Computed values

Gd2 O2 Se1 in P-3m1, no. 164 by HSE06 hybrid DFT => theoretical smallest valence-to-conduction band separation at the same k-point 3.36 eV, theoretical E_gap with SO coupling 3.06 eV; vs experiment: band gap 3.6 eV (powder), optical gap 3.6 eV (roughly, at an unstated temperature, on a powder)
O5 Sc2 Sn1 in C2/c, no. 15 by HSE06 hybrid DFT => theoretical smallest valence-to-conduction band separation at the same k-point 5.12 eV, volumetric mass density 4.51 g/cc, energy above the convex hull of competing phases 26 meV per atom
N3 Sc2 Y1 in C2/m, no. 12 by HSE06 hybrid DFT => theoretical smallest valence-to-conduction band separation at the same k-point 1.79 eV, theoretical E_gap with SO coupling 0.96 eV
Al4 C2 S1 Se1 in I-4, no. 82 by HSE06 hybrid DFT => theoretical smallest valence-to-conduction band separation at the same k-point 2.28 eV, volumetric mass density 3.20 g/cc, energy above the convex hull of competing phases 8 meV per atom
Lu2 O5 Zr1 in Cmcm, no. 63 by HSE06 hybrid DFT => theoretical smallest valence-to-conduction band separation at the same k-point 5.93 eV
ordered Mg0.75Cd0.25Te in P-43m, no. 215 by HSE06 hybrid DFT => theoretical smallest valence-to-conduction band separation at the same k-point 2.76 eV, theoretical E_gap with SO coupling 2.47 eV; vs experiment: Mg0.75Cd0.25Te (alloy, F-43m): band gap 2.8 eV (film)
C1 Cl3 F3 Si1 in P21/c, no. 14 by HSE06 hybrid DFT => theoretical smallest valence-to-conduction band separation at the same k-point 6.52 eV, volumetric mass density 1.36 g/cc, energy above the convex hull of competing phases 190 meV per atom
Mo1 O6 Sr3 in R-3, no. 148 by HSE06 hybrid DFT => theoretical smallest valence-to-conduction band separation at the same k-point 3.92 eV, theoretical E_gap with SO coupling 3.91 eV
F2 Mg3 O10 Si4 in P-1, no. 2 by HSE06 hybrid DFT => theoretical smallest valence-to-conduction band separation at the same k-point 7.33 eV
Bi1 Ca1 Li1 in Pnma, no. 62 by HSE06 hybrid DFT => theoretical smallest valence-to-conduction band separation at the same k-point 1.09 eV, theoretical E_gap with SO coupling 0.51 eV
Bi6 O12 Te1 in R-3, no. 148 by HSE06 hybrid DFT => theoretical smallest valence-to-conduction band separation at the same k-point 3.80 eV, theoretical E_gap with SO coupling 3.33 eV
beta-SiB3 by HSE06 hybrid DFT => theoretical smallest valence-to-conduction band separation at the same k-point 2.18 eV, volumetric mass density 2.48 g/cc, energy above the convex hull of competing phases -38 meV per atom; vs experiment: band gap 2.0 eV (diffuse reflectance), density 2.52 g/cm³ (orthorhombic)
Bi2 O11 Ti4 in C2/m, no. 12 by HSE06+D3 => theoretical smallest valence-to-conduction band separation at the same k-point 4.04 eV, theoretical E_gap with SO coupling 3.48 eV, volumetric mass density 6.51 g/cc, energy above the convex hull of competing phases 1 meV per atom; vs experiment: Bi2 O11 Ti4 (C2/c): density 6.1 g/cm³ (single crystal, pycnometric); Bi2 O11 Ti4 (monoclinic, C2/c): optical gap 3.24 eV (powder, UV-Vis diffuse reflectance)
orthorhombic MgGeN2 in Pna21, no. 33 by r²SCAN+rVV10 => theoretical smallest valence-to-conduction band separation at the same k-point 3.34 eV; vs experiment: MgGeN2 (Pna21): band gap 4.28 eV (film, optical transmittance)
BaNd2O4 in Pnma by HSE06 hybrid DFT (remark: 4f levels left out) => theoretical smallest valence-to-conduction band separation at the same k-point 4.54 eV, theoretical E_gap with SO coupling 4.53 eV
Na4Ti5O12 in P-3 by r2SCAN meta-GGA => theoretical smallest valence-to-conduction band separation at the same k-point 3.09 eV